Calculations on HfTaSi (space group Pnma) with MACE-MPA-0 (machine-learned potential) yield a cell volume per atom of 17.4 Å³ per atom.
Calculations on FePt (space group Pm-3m) with GGA-PBEsol yield a cell volume per atom of 13.7 Å³ per atom. In the lab, FePt (P4/mmm) shows a volume of 13.70 Å³/atom (diffraction).
With GGA-PBE, we obtain for TiSiO$_{4}$ (titanium orthosilicate) (space group C2) (+1% biaxial strain parallel to (100)) a harmonic mean of the directional hole effective masses of 1.596 m_0.
Calculations on 3C-SiC (space group F-43m) with GGA-PBEsol yield an E$_{f}$ of -0.26 eV per atom. In the lab, SiC (F-43m) shows a formation enthalpy of -65.3 kJ/mol (β, cubic, 298 K).
Calculations on cubic perovskite barium lithium hydride with SevenNet-0+D3(BJ) (machine-learned potential) yield a bulk modulus of 44 GPa.
With GGA-PBEsol, we obtain for Cd$_{5}$ZnS$_{6}$ (space group P3m1) (-0.5% biaxial strain parallel to (0001)) a frequency of the lowest Γ-point optical mode (negative values denote imaginary frequencies) of 26.37 1/cm.
Calculations on TiWCo$_{3}$Ni$_{3}$ (space group Pmm2) (in the unit cell of TiWRu$_{3}$Ni$_{3}$) with GGA-PBE yield a net magnetization of 0.09 Bohr magnetons per atom.
Calculations on CaCu5-type LaCo$_{5}$ with AM05 yield a calculated energy band gap of 0.00 eV.
Calculations on Ge$_{4}$S$_{7}$Se (space group R3m) with GGA-PBEsol (remark: doubtful: the gap is so narrow that the bands may be crossed or inverted) yield a calculated direct band gap of 0.148 eV.
Calculations on Nb$_{2}$CN (space group Amm2) with GGA-PBE (remark: doubtful: it includes the strain energy of another functional's geometry) yield an E$_{f}$ of -0.81 eV per atom.
Calculations on NiFe (space group Cm) (+2% biaxial strain parallel to (001)) with GGA-PBE yield a cell volume per atom of 11.5 Å³ per atom. Measurements on unstrained NiFe (P4/mmm) find a volume of 11.49 Å³/atom (diffraction).
Calculations on cubic lead titanium oxide (space group Pm-3m) with r²SCAN yield a cell volume per atom of 12.2 Å³ per atom. Experiment gives PbTiO3 (P4mm) a volume of 12.68 Å³/atom (298 K, diffraction).
With r²SCAN, we obtain for CsH2PO4 (space group P21) (-2.4% biaxial strain in the (001) plane) a cell volume per atom of 14.2 Å³ per atom. Experiment gives unstrained CsH2PO4 (P21) a volume of 14.64 Å³/atom (diffraction).
With HSE, we obtain for A-lanthanum(III) oxide a calculated energy band gap of 5.26 eV. Experiment gives La2O3 (P-3m1) a band gap of 5.4 eV (single crystal, optical absorption edge).
Calculations on MgZn$_{6}$O$_{7}$ (space group Imm2) (+1% biaxial strain parallel to (001)) with GGA-PBE yield a calculated energy band gap of 0.89 eV.
Calculations on BiRuFe$_{2}$O$_{6}$ (space group R3) with CHGNet 0.3.0 (machine-learned potential) yield a cell volume per atom of 12.2 Å³ per atom.
Calculations on AuGaSSe (space group Cm) (+1% biaxial strain in the (001) plane, other dimensions held) with r²SCAN+D3(BJ) yield an energy difference ΔE with respect to the unstrained lattice of 1.963 meV/atom and a mean biaxial stress (tension positive) of 1.528 GPa.
Calculations on KAlO2 (space group Fd-3m) (on the lattice of RbAlO2) with SCAN yield a calculated direct band gap of 3.434 eV.
Calculations on an isolated sheet of WSSe (biaxially strained in plane by +2%) with PET-OMat-S (machine-learned potential) yield an energy difference ΔE with respect to the unstrained lattice of 11.25 meV/atom and a mean in-plane 2D stress (positive = tensile) of 2.856 N/m.
With GGA-PBE, we obtain for CsCl-type ScPt (remark: without LO-TO splitting) an ω$_{max}$(Γ) of 157 1/cm.
Calculations on PtPd3CuAl3 (space group P4mm) with GGA-PBE yield an E$_{f}$ of -0.75 eV per atom.
Calculations on diamond cubic Si (space group Fd-3m) with GFN1-xTB (tight binding) yield an empirically estimated Vickers hardness of 7.071 GPa, a v$_{L}$ (polycrystal) of 8.308 km s⁻¹, a polycrystalline shear wave velocity of 4.698 km s⁻¹ and a Debye temperature (elastic) of 555.3 K. In the lab, it shows a microindentation hardness of 1150 kgf/mm², or 11.28 GPa, a longitudinal speed of sound of 8433 m/s (diamond structure), a transverse speed of sound of 5.84 km/s and a Debye temperature of 625 K (diamond, mean value).
With MACE-MPA-0 (machine-learned potential), we obtain for Pb$_{3}$TiZr$_{2}$O$_{9}$ (space group Cmmm) a cell volume per atom of 14.2 Å³ per atom.
With GGA-PBEsol, we obtain for LaYO3 (space group P3m1) (at 20 GPa) a frequency of the lowest Γ-point optical mode (negative values denote imaginary frequencies) of 145.9 1/cm and a ⟨ε$_{∞}$⟩ of 4.915.